Zn4MgSeTe4 in No. 44 | LDA | hole effective mass (harmonic mean over directions): 0.218 m_0
Cu4SrBaO4 in No. 119 | LDA+U | volume per atom: 14.6 Å3/atom
AgSb2 in No. 164, lattice parameters set to CdSb2 values | GGA-PBEsol | e-ph resistivity at 300 K (I ∥ ab): 23.04 micro-ohm cm | phonon-induced electrical resistivity in the c direction at 300 K: 30.13 micro-ohm cm | dimensionless electron–phonon coupling λ_el-ph: 0.932 | electronic MFP λ_e (T = 300 K): 4.900 nm
Zn3MgS4 in No. 215, (001)-plane biaxial strain: -3% | SCAN | computed bandgap: 2.95 eV; vs measured: Zn0.75Mg0.25S (alloy, P63mc): band gap = 3.95 eV (film, 300 K, optical transmission)